Q: What does DFT-PBE give for tetragonal ClMoNa₃O₄ in #129?
A: The lattice parameter along the a axis is 7.593 angstrom and the c lattice constant is 5.402 angstrom.
In experiments on it, a = 7.494, c = 5.341 Å (296 K, diffraction).

Q: What does LAK give for TiB in Pnma?
A: The lattice parameter along the a axis is 6.145 angstrom, the b-axis lattice constant is 3.063 angstrom and the c lattice constant is 4.585 angstrom.
As measured, it has a = 6.12, b = 3.06, c = 4.56 Å (diffraction, on the paper's own axes).

Task: estimate the revPBE result for D023 hafnium trialuminide.
Answer: lattice parameter along the a axis 4.020 angstrom and c lattice constant 17.287 angstrom
When it is measured, a = 3.89 Å (TiAl3 type (DO22), high-temperature form).

Q: What does optB88-vdW give for fcc strontium?
A: The lattice parameter along the a axis is 5.925 angstrom.
Measurements on it find a = 6.085 Å (α, fcc, 298 K).

Q: What does DFT-r2SCAN give for monoclinic As₂K₃S₈Sm in #15?
A: The lattice parameter along the a axis is 10.464 angstrom, the b-axis lattice constant is 18.992 angstrom, the c lattice constant is 8.915 angstrom and the β is 117.13 °.

Q: What does DFT-PBE give for CdCl2-type nickel chloride?
A: The lattice parameter along the a axis is 3.494 angstrom and the c lattice constant is 20.014 angstrom.
When it is measured, a = 3.465, c = 17.304 Å (single crystal, single-crystal X-ray diffraction).

Q: What does HSE06+D3 give for Sn4As3 in R-3m?
A: The lattice parameter along the a axis is 4.009 angstrom and the c lattice constant is 36.244 angstrom.
In experiments on Sn4As3 (R-3m), a = 4.09, c = 36.06 Å (laitakarite type).

Q: What does revPBE give for MnP-type rhodium germanide?
A: The lattice parameter along the a axis is 5.734 angstrom, the b-axis lattice constant is 3.364 angstrom and the c lattice constant is 6.510 angstrom.
Measurements on it find a = 5.704, b = 3.215, c = 6.504 Å (orthorhombic MnP-type, Pnma setting, single crystal X-ray diffraction, on the paper's own axes).

Task: estimate the DFT-HSE06 result for cubic mercuric fluoride.
Answer: lattice parameter along the a axis 5.566 angstrom
Experimentally, it has a = 5.54 Å (fluorite type).

Task: estimate the HSE06+D3 result for D0a NbNi₃.
Answer: lattice parameter along the a axis 4.158 angstrom, b-axis lattice constant 4.959 angstrom and c lattice constant 4.439 angstrom
As measured, NbNi3 (Pmmn) has a = 4.25, b = 5.11, c = 4.54 Å (diffraction, on the paper's own axes).

Task: estimate the DFT-r2SCAN result for monoclinic BaS₂Sn in #14.
Answer: lattice parameter along the a axis 6.136 angstrom, b-axis lattice constant 12.378 angstrom, c lattice constant 6.334 angstrom and β 95.93 °
Experiment gives it a = 6.092, b = 12.162, c = 6.246 Å (monoclinic, P21/c setting, powder XRD, on the paper's own axes).

Task: estimate the HSEsol result for Cu2MnIn in Fm-3m.
Answer: lattice parameter along the a axis 6.189 angstrom
As measured, it has a = 6.206 Å (L21, 298 K).